Calculated properties

## TiMo₃N₄ [P6̄m2]
PET-MAD-S 1.6 (machine-learned potential) results
elastic tensor component C44: 194.2 GPa

## tetragonal iron telluride
rVV10 results
remark: doubtful: the cells may be in different spin or electronic states, so their differences needn't come from the stated change
elastic tensor component C44: 17.37 GPa

## FeNi5 [P-3m1]
PET-OMat-S (machine-learned potential) results
elastic tensor component C44: 78.81 GPa

## CdPdO₂ [P4/mmm]
MACE-MPA-0 (machine-learned potential) results
elastic tensor component C44: 12.46 GPa
VRH Poisson's ratio: 0.385

## IrCu [P4/mmm]
PET-OMat-S (machine-learned potential) results
elastic tensor component C44: 93.12 GPa
VRH Poisson's ratio: 0.362
aggregate compressional wave velocity V_P: 4.380 km s⁻¹
transverse wave speed c_T in a polycrystalline solid: 2.036 km s⁻¹
θ_D^el: 287.7 K

## CaF2-type nickel disilicide
DFT-PBEsol results
elastic tensor component C44: 74.44 GPa
VRH Poisson's ratio: 0.353
aggregate compressional wave velocity V_P: 6.857 km s⁻¹
transverse wave speed c_T in a polycrystalline solid: 3.267 km s⁻¹
θ_D^el: 463.9 K

## B2 ScPt
DFT-PBEsol results
elastic tensor component C44: 58.80 GPa
VRH Poisson's ratio: 0.365
aggregate compressional wave velocity V_P: 4.283 km s⁻¹
transverse wave speed c_T in a polycrystalline solid: 1.974 km s⁻¹
θ_D^el: 255.7 K
expt.: Debye temperature 227 K (CsCl type, calorimetric, extrapolated to 0 K)

## LaPtIn [P6̄2m]
MACE-MPA-0 (machine-learned potential) results
elastic tensor component C44: 44.87 GPa
VRH Poisson's ratio: 0.317
aggregate compressional wave velocity V_P: 3.541 km s⁻¹
transverse wave speed c_T in a polycrystalline solid: 1.835 km s⁻¹
θ_D^el: 211.0 K

## Ga3P2As [P3m1], on the lattice of In3P2As
GFN1-xTB (tight binding) results
elastic tensor component C44: 24.64 GPa
VRH Poisson's ratio: 0.144
aggregate compressional wave velocity V_P: 4.212 km s⁻¹
transverse wave speed c_T in a polycrystalline solid: 2.716 km s⁻¹
θ_D^el: 295.8 K

## rutile SnO2 [P42/mnm], started as rutile
DFT (LDA) results
elastic tensor component C44: 83.18 GPa
expt.: C44 103.1 GPa (cassiterite (rutile structure), 298 K)

## In3GaAlN5 [R3m]
PET-OMat-S (machine-learned potential) results
elastic tensor component C44: 55.27 GPa
VRH Poisson's ratio: 0.289
Vickers hardness predicted by an empirical model: 10.07 GPa
aggregate compressional wave velocity V_P: 6.113 km s⁻¹
transverse wave speed c_T in a polycrystalline solid: 3.329 km s⁻¹
θ_D^el: 457.6 K

## GaLuO₃ [R3̄]
SevenNet-0 (machine-learned potential) results
elastic tensor component C44: 67.96 GPa
VRH Poisson's ratio: 0.341
aggregate compressional wave velocity V_P: 5.631 km s⁻¹
transverse wave speed c_T in a polycrystalline solid: 2.769 km s⁻¹
θ_D^el: 406.5 K

## CdBe₃SSe₃ [R3m]
PET-OMAD-S (machine-learned potential) results
elastic tensor component C44: 30.84 GPa
VRH Poisson's ratio: 0.293
aggregate compressional wave velocity V_P: 5.116 km s⁻¹
transverse wave speed c_T in a polycrystalline solid: 2.766 km s⁻¹
θ_D^el: 346.1 K

## ScGa₄AlN₆ [P3m1]
PET-OMAD-S (machine-learned potential) results
elastic tensor component C44: 57.31 GPa
VRH Poisson's ratio: 0.302
aggregate compressional wave velocity V_P: 7.358 km s⁻¹
transverse wave speed c_T in a polycrystalline solid: 3.922 km s⁻¹
θ_D^el: 575.0 K

## Al₅P₄Bi [I4̄]
GFN1-xTB (tight binding) results
elastic tensor component C44: 37.53 GPa

## ThFe4Al8 [I4/mmm]
DFT-r2SCAN results
remark: doubtful
elastic tensor component C44: 67.55 GPa
VRH Poisson's ratio: 0.202
aggregate compressional wave velocity V_P: 6.377 km s⁻¹
transverse wave speed c_T in a polycrystalline solid: 3.896 km s⁻¹
θ_D^el: 519.5 K

## CsKHCl [P4mm]
optB88-vdW results
elastic tensor component C44: -0.01 GPa

## MnNi₂O₃ [P3̄m1]
CHGNet 0.3.0 (machine-learned potential) results
elastic tensor component C44: 51.83 GPa
VRH Poisson's ratio: 0.293
aggregate compressional wave velocity V_P: 5.190 km s⁻¹
transverse wave speed c_T in a polycrystalline solid: 2.807 km s⁻¹
θ_D^el: 431.9 K

## ordered GaP₀.₅As₀.₅ [P4̄m2], same cell size and shape as In₂PAs
GFN1-xTB (tight binding) results
elastic tensor component C44: 27.48 GPa
VRH Poisson's ratio: 0.152
aggregate compressional wave velocity V_P: 4.039 km s⁻¹
transverse wave speed c_T in a polycrystalline solid: 2.587 km s⁻¹
θ_D^el: 281.2 K

## ScYN₂ [P4/mmm]
WC results
elastic tensor component C44: 143.0 GPa

## Sc₃Ga₃WO₁₂ [R3]
PET-MAD-S 1.6+D3(BJ) (machine-learned potential) results
elastic tensor component C44: 88.25 GPa
VRH Poisson's ratio: 0.302
aggregate compressional wave velocity V_P: 6.720 km s⁻¹
transverse wave speed c_T in a polycrystalline solid: 3.577 km s⁻¹
θ_D^el: 539.1 K

## Li₂TaAsO₆ [R3]
CHGNet 0.3.0+D3(BJ) (machine-learned potential) results
elastic tensor component C44: 18.96 GPa
VRH Poisson's ratio: 0.316
aggregate compressional wave velocity V_P: 4.726 km s⁻¹
transverse wave speed c_T in a polycrystalline solid: 2.454 km s⁻¹
θ_D^el: 376.0 K

## MnHgS₂ [P4̄m2]
DFT-PBE results
remark: not the ground state
elastic tensor component C44: 22.61 GPa
maximum spin magnetic moment on a single atom: 4.115 μB

## Mg₄CGe [P4/mmm]
DFT-PBE results
remark: doubtful: the cell is unstable against strain in DFT
elastic tensor component C44: 5.15 GPa
VRH Poisson's ratio: 0.326

## InBGe [P63/mmc]
PET-OMAD-S (machine-learned potential) results
elastic tensor component C44: 2.94 GPa
VRH Poisson's ratio: 0.355

## InGaP2 [P-4m2], on the lattice of InGaAs2
DFT-PBE results
remark: doubtful
elastic tensor component C44: 38.50 GPa
VRH Poisson's ratio: 0.150
aggregate compressional wave velocity V_P: 4.490 km s⁻¹
transverse wave speed c_T in a polycrystalline solid: 2.881 km s⁻¹
θ_D^el: 314.4 K

## Hf₂Ti₂MoN₅ [R3m]
SevenNet-0 (machine-learned potential) results
elastic tensor component C44: 125.8 GPa
VRH Poisson's ratio: 0.355
aggregate compressional wave velocity V_P: 5.984 km s⁻¹
transverse wave speed c_T in a polycrystalline solid: 2.833 km s⁻¹
θ_D^el: 433.0 K

## ZrTa [P3̄m1]
EAM (force field) results
remark: doubtful: it relaxed to a cell whose proportions differ from the given one's by over 8%
elastic tensor component C44: 25.58 GPa
VRH Poisson's ratio: 0.420

## Mn2HfSnO6 [R3]
MACE-MPA-0 (machine-learned potential) results
elastic tensor component C44: 67.95 GPa
VRH Poisson's ratio: 0.327
aggregate compressional wave velocity V_P: 6.293 km s⁻¹
transverse wave speed c_T in a polycrystalline solid: 3.194 km s⁻¹
θ_D^el: 457.9 K

## germanium dioxide [P4₂/mnm], same cell size and shape as TiO₂
rigid-ion Morse (force field) results
elastic tensor component C44: 92.13 GPa
VRH Poisson's ratio: 0.237
aggregate compressional wave velocity V_P: 7.223 km s⁻¹
transverse wave speed c_T in a polycrystalline solid: 4.239 km s⁻¹
θ_D^el: 639.6 K
expt.: unstrained GeO2 (P42/mnm): C44 161.5 GPa (single crystal, ultrasonics); unstrained GeO2 (rutile, P42/mnm): longitudinal speed of sound 8.56 km/s (298 K), transverse speed of sound 4.9 km/s (298 K); unstrained GeO2 (tetragonal, P42/mnm): Poisson's ratio 0.26 (isotropic average), Debye temperature 870 K

## Al₃PAsSb [P3m1]
PET-MAD-S 1.6 (machine-learned potential) results
elastic tensor component C44: 33.41 GPa
VRH Poisson's ratio: 0.265
Vickers hardness predicted by an empirical model: 5.416 GPa
aggregate compressional wave velocity V_P: 5.635 km s⁻¹
transverse wave speed c_T in a polycrystalline solid: 3.186 km s⁻¹
θ_D^el: 364.9 K

## K₃Ta₂NbO₉ [P3̄m1]
SevenNet-l3i5 (machine-learned potential) results
elastic tensor component C44: 136.3 GPa